YNiSi3 (Cmmm) was studied in r2SCAN, where its longitudinal speed of sound equals 7.31 km/s, its transverse speed of sound equals 4.44 km/s and its Debye temperature equals 575 K. As measured, it has a Debye temperature of 466 K (orthorhombic Cmmm, single crystal, calorimetric, thermal relaxation calorimetry).
Within HSE06, Cs₂HgSn₃S₈ (P2₁2₁2₁, No. 19) (structure from r2SCAN with the rVV10 vdW correction) is found to have a computed band gap of 2.62 eV. Experimentally, it has a band gap of 2.72 eV (orthorhombic).
titanite-type CaSi₂O₅ (C2/c, No. 15) was studied in optB86b-vdW, where its isotropic shear modulus equals 60.7 GPa, its isotropic Young's modulus equals 163 GPa, its isotropic Poisson's ratio equals 0.340, its elastic constant C11 equals 260 GPa, its elastic constant C12 equals 86.5 GPa and its elastic constant C13 equals 90.3 GPa.
Within r²SCAN with independent particles and HSE06's gap, at 589 nm, Li₂TiGeO₅ (P4/nmm, No. 129) (at the r2SCAN geometry) is found to have a refractive index of 1.86 and a birefringence of 0.0843.
Within PBE0, orthoferrite SmFeO3 (Pnma) (remark: 4f levels left out) is found to have a computed band gap of 4.38 eV. In experiments on it, the optical gap is 2.06 eV.
Within vdW-DF-cx, δ-yttrium(III) sulfide (P2₁/m, No. 11) is found to have a lattice constant a of 10.135 Å, a lattice constant b of 3.985 Å, a lattice constant c of 17.440 Å and a cell angle β of 98.77 degrees.
Within HSE06+D3, α-Li2IrO3 (C2/m) is found to have a computed band gap of 1.23 eV. When it is measured, the band gap is 0.34 eV (optical conductivity onset).
Ba2GdNbO6 (I4/m) was studied in r2SCAN, where its lattice constant a equals 5.992 Å and its lattice constant c equals 8.561 Å. In the lab, it shows a = 5.996, c = 8.515 Å (powder, 295 K, combined synchrotron X-ray and neutron Rietveld refinement).
Within r²SCAN+D4, Cr5Ge3 (I4/mcm) is found to have a spin moment of Cr of 3.09 μB.
alpha-tin(II) sulfide was studied in r²SCANh (remark: of the electrons alone, at long wavelengths), where its refractive index equals 3.21 and its birefringence equals 0.215. Experiment gives SnS (Pnma) a refractive index of 3.6 (single crystal, doped, infrared reflectivity).
Within r²SCAN+D4, scandium aluminate perovskite is found to have a volume of 9.2 Å³/atom. Experimentally, it has a volume of 9.30 Å³/atom (diffraction).
Within r²SCAN+D3, ZrTe₃O₈ (Ia-3, No. 206) (remark: of the electrons alone, at long wavelengths) is found to have a refractive index of 2.11 and a birefringence of 0.000.
FePS3 (C2/m) was studied in PBE0, where its spin moment of Fe equals 3.57 μB. Measurements on it find an ordered moment of 4.52 μB (monoclinic layered, single crystal, for Fe, 2 K, single-crystal neutron diffraction).
Within optB86b-vdW, mcconnellite (cuprous chromite) (remark: in its own antiferromagnetic order) is found to have a magnetic moment of 0.00 μB/atom.
Within B3LYP, Na₂In₂GeS₆ (Cc, No. 9) is found to have a computed band gap of 3.48 eV. In experiments on Na2In2GeS6 (Cc), the band gap is 3.17 eV (powder, 298 K, UV-vis diffuse reflectance).
Within PBE, CdI2-type titanium dichloride (P-3m1, No. 164) is found to have a formation energy of -1.47 eV/atom. Measurements on it find a formation enthalpy of -515 kJ/mol (CdI2 type).
Within PBEsol, L12 PdAu₃ (Pm-3m, No. 221) is found to have a volume of 16.3 Å³/atom.
Ba₃Bi₂TeO₉ (P-3c1, No. 165) was studied in SCAN, where its lattice constant a equals 6.208 Å and its lattice constant c equals 14.782 Å. In the lab, it shows a = 6.183, c = 14.864 Å (diffraction).
pyrite-type silicon diarsenide was studied in BEEF-vdW, where its formation energy equals 0.12 eV/atom. Experimentally, SiAs2 (Pbam) has a formation enthalpy of -11.1 kJ/mol (298 K, direct synthesis drop calorimetry).
Nb₂CAs MAX phase was studied in RPBE, where its elastic constant C33 equals 327 GPa, its elastic constant C44 equals 156 GPa and its elastic constant C66 equals 106 GPa.
Within HSE06, cadmoselite (cadmium selenide) is found to have a volume of 29.0 Å³/atom. Experiment gives it a volume of 28.05 Å³/atom (diffraction).
Sc₅Ga₃ (P6₃/mcm, No. 193) was studied in optB86b-vdW, where its formation energy equals -0.55 eV/atom. In experiments on it, the formation enthalpy is -475 kJ/mol, or -0.616 eV per atom (give or take 0.021, by high-temperature direct synthesis calorimetry).
Within optB86b-vdW, chalcopyrite copper gallium selenide is found to have an elastic constant C33 of 87.3 GPa, an elastic constant C44 of 38.3 GPa and an elastic constant C66 of 38.8 GPa.
catangasite (Ca₃Ga₃TaSi₂O₁₄) (P321, No. 150) was studied in PBE0, where its elastic constant C33 equals 227 GPa, its elastic constant C44 equals 24.0 GPa and its elastic constant C66 equals 41.4 GPa. As measured, Ca3Ga3TaSi2O14 (P321) has a C33 of 218.3 GPa (4.2 K, ultrasonic pulse-echo), a C44 of 41.5 GPa (impedance and pulse-echo) and a C66 of 44.2 GPa (langasite type, single crystal, 298 K, resonance-antiresonance).